BEEF-vdW predicts that B4C (Cm) has a shear modulus (isotropic average) of 202 GPa, a Young's modulus of a randomly oriented polycrystal of 472 GPa and a ν$_{iso}$ of 0.168. In the lab, B4C (B4C type, R-3m) shows a Poisson's ratio of 0.207. In the lab, B4C (phase not stated) shows a shear modulus of 190 GPa (ceramic, 298 K, dense single-phase). In the lab, B4C (rhombohedral, R-3m) shows a Young's modulus of 450 GPa (293 K).
optB88-vdW predicts that hexagonal BaTiSi$_3$O$_9$ (P$\bar{6}$c2, No. 188) has a shear modulus (isotropic average) of 57.3 GPa, a Young's modulus of a randomly oriented polycrystal of 148 GPa, a ν$_{iso}$ of 0.287, an elastic stiffness c11 of 186 GPa, an elastic stiffness c12 of 66.9 GPa and an elastic stiffness c13 of 81.4 GPa.
revPBE gives MnAl$_2$O$_4$ spinel a shear modulus (isotropic average) of 74.1 GPa, a Young's modulus of a randomly oriented polycrystal of 194 GPa, a ν$_{iso}$ of 0.311, an elastic stiffness c11 of 241 GPa, an elastic stiffness c12 of 136 GPa and an elastic stiffness c13 of 136 GPa. As measured, it has a shear modulus of 88.7 GPa (single crystal, Brillouin scattering), a C11 of 271.3 GPa (single crystal, Brillouin scattering) and a C12 of 164.8 GPa (single crystal, Brillouin scattering).
rev-vdW-DF2 predicts that beta-alumina (NaAl$_{11}$O$_{17}$) has a shear modulus (isotropic average) of 69.2 GPa, a Young's modulus of a randomly oriented polycrystal of 181 GPa, a ν$_{iso}$ of 0.305, an elastic stiffness c11 of 322 GPa, an elastic stiffness c12 of 125 GPa and an elastic stiffness c13 of 65.6 GPa. Experimentally, it has a Young's modulus of 210 GPa (β-Al2O3), a Poisson's ratio of 0.25 (β-Al2O3), a C11 of 338 GPa (beta alumina, single crystal, inelastic neutron scattering) and a C12 of 136 GPa (beta alumina, single crystal, optical interferometry).